We ran HSE06 on gadolinium ferroborate (R32) and found that its elastic constant C33 is 216 GPa, its elastic constant C44 is 51.1 GPa and its elastic constant C66 is 76.1 GPa.
In experiments on AlTi2C (P63/mmc), the bulk modulus is 139.6 GPa (polycrystal, 298 K, resonant ultrasound spectroscopy). When AlTi2C MAX phase (P63/mmc) is calculated with r2SCAN+D4, the bulk modulus B is 149 GPa.
When CoFe2O4 (Fd-3m) is measured, the Poisson's ratio is 0.307 (polycrystal, 95% dense, ultrasonic longitudinal and transverse speeds). We ran HSE06 on inverse spinel cobalt ferrite (Imma) and found that its aggregate shear modulus is 75.2 GPa, its orientation-averaged Young's modulus is 200 GPa and its polycrystalline Poisson's ratio ν is 0.329.
As measured, CaAl2Si2O7(OH)2·H2O (Cmcm) has a formation enthalpy of -4869.1 kJ/mol for CaAl2Si2O7(OH)2(H2O) (lawsonite, 298 K). When CaAl2Si2O7(OH)2·H2O (Cmcm) is calculated with SCAN, the formation energy is -2.60 eV atom⁻¹.
In the lab, Lu5Si3 (P63/mcm) shows a volume of 22.35 Å³/atom (diffraction). When Lu5Si3 (P63/mcm) is calculated with RPBE, the volume is 23.1 Å³/atom.
Measurements on KH (Fm-3m) find a formation enthalpy of -13.6 kcal/mol (298 K). We ran MACE-MPA-0 (a learned potential that was trained on PBE), at its own relaxed structure and not DFT's on B1 potassium hydride and found that its formation energy is -0.20 eV atom⁻¹.
As measured, CdCl2 (R-3m) has a = 3.854, c = 17.46 Å (hexagonal). When cadmium(II) chloride (R-3m) is calculated with rev-vdW-DF2, the a-axis length is 3.852 Å and the lattice parameter c is 17.533 Å.
We ran r2SCAN+D3 on NiCeC2 (Amm2) and found that its formation energy is -0.33 eV atom⁻¹.
In experiments on ZnS (phase not stated), the formation enthalpy is -202.9 kJ/mol (298 K). When hexagonal zinc(II) sulfide is calculated with BEEF-vdW, the formation energy is -0.84 eV atom⁻¹.
We ran r2SCAN+D4 on NbCuK2S4 (Fddd) and found that its calculated energy band gap is 2.21 eV.
We ran RPBE on copper metaborate CuB2O4 (remark: in its own antiferromagnetic order) and found that its net spin moment is 0.00 μ_B/atom.
Experimentally, MoF5 (C2/m) has a formation enthalpy of -1385 kJ/mol, or -2.392 eV/atom. When molybdenum(V) fluoride (C2/m) is calculated with r2SCAN+D3 (remark: D3 may have made this false), the formation energy is -2.68 eV atom⁻¹.
We ran r2SCAN+rVV10 on spinel-type potassium cadmium cyanide and found that its bulk modulus B is 18 GPa.
We ran r2SCAN+rVV10 on Li2ZrF6 (P-31m) (remark: without LO-TO splitting) and found that its highest-frequency Γ mode without LO–TO splitting is 584 cm-1.
We ran MS2 on LiSrAlF6 (P-31c) and found that its formation energy is -3.58 eV atom⁻¹.
In the lab, SmPO4 (P21/c) shows a formation enthalpy of -1966 kJ/mol (monazite, powder, 298.15 K, high temperature drop solution calorimetry). We ran r2SCANh on SmPO4 (P21/c) and found that its formation energy is -3.31 eV atom⁻¹.
When TaPbSe2 (P-6m2) is calculated with revTPSS, the net spin moment is 0.00 μ_B/atom.
Experimentally, FeI2 (P-3m1) has a formation enthalpy of -104.6 kJ/mol (C6, 298 K). When FeI2 (P-3m1) is calculated with BLYP (remark: it relaxed far from the starting structure), the formation energy is -0.13 eV atom⁻¹.
Experimentally, Er2Ba3P4S16 (Pbcn) has a = 19.078, b = 10.241, c = 12.568 Å (293 K, diffraction, on the paper's own axes). We ran r²SCAN on Er2Ba3P4S16 (Pbcn) and found that its a-axis length is 19.248 Å, its lattice parameter b is 10.315 Å and its lattice parameter c is 12.658 Å.
Experiment gives NiF2 (P42/mnm) an ordered moment of 2 μB (rutile, for Ni). When rutile nickel difluoride (P42/mnm) is calculated with AM05, the spin magnetic moment of Ni is 1.54 Bohr magnetons.
In the lab, Cr3B4 (Immm) shows a formation enthalpy of -281.2 kJ/mol (orthorhombic, 298 K). We ran HSE06+D3 on Cr3B4 (Immm) and found that its formation energy is -0.28 eV atom⁻¹.
We ran r2SCAN+D3 on half-Heusler CoHfSb and found that its bulk modulus B is 158 GPa.
We ran HLE17 on VAgK2S4 (Fddd) (r2SCAN+rVV10 optimized structure) and found that its calculated energy band gap is 1.51 eV.
As measured, FeCr2S4 (Fd-3m) has a formation enthalpy of -488.4 kJ/mol, or -0.7231 eV/atom (powder, 298.15 K, solid-state galvanic cell EMF). When daubréelite (iron thiochromite) is calculated with vdW-DF2, the formation energy is -0.78 eV atom⁻¹.